ScInN2 [P3m1], neutral In vacancy, under -2% of biaxial strain in the (0001) plane, 36-atom cell; HSEsol; calculated widest gap near the Fermi level 0.695 eV; calculated gap between filled and empty levels 0.672 eV; net spin moment of the cell 3 μB; largest spin moment on one atom 0.641 μB
cubic Mg₃NH₃ [No. 221], neutral H vacancy (V_H), 56-atom host supercell; DFT (PBEsol); calculated widest gap near the Fermi level 1.673 eV; calculated gap between filled and empty levels 0.688 eV
GaAl3N4 [Pm]; HSE06 hybrid DFT; calculated widest gap near the Fermi level 4.932 eV; calculated gap between filled and empty levels 4.932 eV; vs measured: Al0.75Ga0.25N (alloy, wurtzite, P63mc): band gap = 5.25 eV (film, 300 K, deep-UV photoluminescence)
rhombohedral yttrium orthoaluminate [No. 155], Zn atom occupying an Al lattice site (Zn_Al), 1 out of 8; r2SCAN meta-GGA; calculated widest gap near the Fermi level 4.680 eV; calculated gap between filled and empty levels 0.000 eV
trigonal sodium selenite [No. 150]; WC; calculated widest gap near the Fermi level 3.972 eV; calculated gap between filled and empty levels 3.972 eV
SiGe [P3m1]; r2SCAN0; calculated widest gap near the Fermi level 1.863 eV; calculated gap between filled and empty levels 1.863 eV; vs measured: Si0.5Ge0.5 (alloy, amorphous): optical gap = 1.45 eV (film, hydrogenated a-Si,Ge:H, about 50 at.% Ge, glow discharge, Tauc plot)
trigonal ordered LiBr₀.₅I₀.₅ [No. 156], neutral Li vacancy (V_Li) (next to 3 Br and 1 I), 36-atom host supercell; PBE+D3; calculated widest gap near the Fermi level 4.343 eV; calculated gap between filled and empty levels 0.000 eV
tetragonal HfZr₂TiO₈ [No. 82]; HSE06 hybrid DFT; calculated widest gap near the Fermi level 5.079 eV; calculated gap between filled and empty levels 5.079 eV
SnBr2 [Pnma], neutral Sn vacancy, 24-atom cell; HSE06@PBE (remark: doubtful); calculated widest gap near the Fermi level 1.793 eV; vs measured: undoped SnBr2 (Pnma): band gap = 3.4 eV (powder, 300 K, diffuse reflectance)
rhombohedral ordered Ge₂.₅Si₀.₅N₄ [No. 166], neutral N vacancy (V_N) (next to 4 Ge), 28-atom host supercell; DFT (PBEsol); calculated widest gap near the Fermi level 0.681 eV; calculated gap between filled and empty levels 0.000 eV
BiSb₃Te₆, sheet; r2SCAN meta-GGA; calculated widest gap near the Fermi level 0.887 eV; calculated gap between filled and empty levels 0.887 eV
InGaS2 [R3m]; HSE06@PBE; calculated widest gap near the Fermi level 1.718 eV; calculated gap between filled and empty levels 1.718 eV
monoclinic W₂Mo₂S₃Te₅ [No. 6], neutral antisite Te on the S sublattice (Te_S) (site 2 of 3), 24-atom host supercell; rev-vdW-DF2; calculated widest gap near the Fermi level 0.420 eV; calculated gap between filled and empty levels 0.420 eV
trigonal Cd₈S₄Te₃Se [No. 156], P atom occupying a S lattice site (P_S) (site 2 of 2), doped with 25% phosphorus; PBEsol+D3(BJ); calculated widest gap near the Fermi level 0.279 eV; calculated gap between filled and empty levels 0.000 eV
rhombohedral Li₂ZrWO₆ [No. 146], N atom occupying an O lattice site (N_O) (site 1 of 2), doped with 8.33% nitrogen; HSE06@PBE; calculated widest gap near the Fermi level 2.056 eV; calculated gap between filled and empty levels 1.343 eV; net spin moment of the cell 1 μB; largest spin moment on one atom 0.248 μB
trigonal InAl₂N₃ [No. 156]; DFT (PBE); calculated widest gap near the Fermi level 0.596 eV; calculated gap between filled and empty levels 0.596 eV
trigonal Sn₃S₅Se [No. 156]; PBE0; calculated widest gap near the Fermi level 2.195 eV; calculated gap between filled and empty levels 2.195 eV
monoclinic MgGe₂O₅ [No. 7], P atom occupying an O lattice site (P_O) (site 2 of 10), 1 out of 20; HSE06@PBE (remark: doubtful); calculated widest gap near the Fermi level 1.666 eV
tetragonal KNaMg₂F₆ [No. 123]; revPBE+D3(BJ); calculated widest gap near the Fermi level 6.963 eV; calculated gap between filled and empty levels 6.963 eV
Li2TaNbO6 [R3], Pb substituting for Li (site 1 of 2), 1 in 8; RPBE+U; calculated widest gap near the Fermi level 2.223 eV; calculated gap between filled and empty levels 0.000 eV
cubic rubidium hexabromostannate; HSE03; calculated widest gap near the Fermi level 2.221 eV; calculated gap between filled and empty levels 2.140 eV
rhombohedral lithium hexafluorophosphate [No. 148], neutral native Li interstitial (Liᵢ), 32-atom supercell, +3% in-plane biaxial strain, (0001)-oriented in the ordered crystal's frame; HSE06@PBE; calculated widest gap near the Fermi level 4.910 eV; calculated gap between filled and empty levels 2.291 eV; net spin moment of the cell 1 μB; largest spin moment on one atom 0.338 μB
Hf3TiS4Se4 [P3m1], neutral S-on-Se antisite (site 1 of 4), 48-atom cell; PBEsol0; calculated widest gap near the Fermi level 1.439 eV; calculated gap between filled and empty levels 1.439 eV
trigonal tin nitride [No. 159], C atom occupying a N lattice site (C_N) (site 4 of 4), 1 out of 16; DFT (PBEsol); calculated widest gap near the Fermi level 0.326 eV; calculated gap between filled and empty levels 0.326 eV; vs measured: undoped Sn3N4 (γ, spinel, Fd-3m): band gap = 1.6 eV (direct, approximate)